Calculations on Nb2O5 (Pmmn) with AM05 yield a calculated min. direct gap of 2.873 eV. Experiment gives Nb2O5 (orthorhombic T-phase, Pbam) a band gap of 3.42 eV (powder, UV-vis spectroscopy).